Calculated properties

alpha-VIr by SG4 → lowest optical-branch frequency at the BZ center (negative for an imaginary mode) 123.7 cm⁻¹
AlN (aluminum nitride) (P4₂/mnm, tetragonal), +1% biaxial strain parallel to (110) by LDA → V/N 10.7 A^3/atom; vs expt.: unstrained AlN (P63mc): volume = 10.43 Å³/atom (diffraction)
TlPF₆ (thallium hexafluorophosphate) (R3̄, rhombohedral) by HSE06 → effective mass of electrons 0.76 m₀
Ba2CuAuO4 (C2/m) by CAM-B3LYP → calculated minimum direct band gap 5.949 eV, modulus of rigidity (Hill average) 29.43 GPa, E_VRH 78.83 GPa, Poisson's ratio (Voigt–Reuss–Hill average) 0.339, longitudinal sound velocity v_l (polycrystalline) 4.130 km s⁻¹, transverse elastic wave velocity in the polycrystal 2.038 km s⁻¹
Cu2CdHfSe2Te2 (Fmm2), +1% biaxial strain in the (001) plane by PBEsol (remark: doubtful) → average ε_∞ 10.81, static refractive index n(0) averaged over directions 3.288
BaSrMgB₂O₆ (Cm, monoclinic) by MACE-MPA-0 (machine-learned potential) → bulk modulus B 79 GPa
Ca3MgCu2 (P4/mmm), +1% biaxial strain in the (100) plane by LDA → density of states within about 0.2 eV of the Fermi energy 0.817 states/eV per atom, energy relative to the unstrained structure 0.970 meV per atom, mean biaxial stress (tension positive) 0.664 GPa
RbBaF₃ (R3c, rhombohedral) by PBEsol → low-frequency dielectric constant 7.0
ScBiO₃ (Cc, monoclinic), +3% (001) biaxial strain, out-of-plane dimension fixed by r2SCAN → lowest optical-branch frequency at the BZ center (negative for an imaginary mode) 52.97 cm⁻¹
NaTaN2 (I-42d) by LAK → V/N 15.8 A^3/atom
delafossite copper aluminum oxide (R3̄m, rhombohedral), [112̄0] axis strained uniaxially by +0.8% by r²SCAN+D4 (remark: without LO-TO splitting) → highest-frequency Γ mode without LO–TO splitting 778 cm⁻¹; vs expt.: unstrained CuAlO2 (rhombohedral delafossite, R-3m): highest zone-centre phonon = 767.2 cm⁻¹ (Raman spectroscopy)
FeGa₂Al₆ (P6̄2m, hexagonal) by PBEsol → magnetization M 0.03 μB per atom
MnFe₅P (P4/mmm, tetragonal) by HSE06 (remark: doubtful: the cell isn't fully relaxed) → magnetization M 2.75 μB per atom
NbMoRuC (P6̄m2, hexagonal) by r2SCAN → ab-plane electron-phonon resistivity at room temperature 38.32 uOhm cm, c-axis resistivity due to electron-phonon scattering at room temperature 64.48 uOhm cm, λ_ep 0.814, electronic MFP λ_e (T = 300 K) 2.415 nm
ScAuS₂ (P3m1, trigonal) by r2SCAN → enthalpy of formation -1.24 eV/atom
Cd₄MgTe₅ (R3̄m, rhombohedral) by PET-OMAD-S (machine-learned potential) → bulk modulus B 50 GPa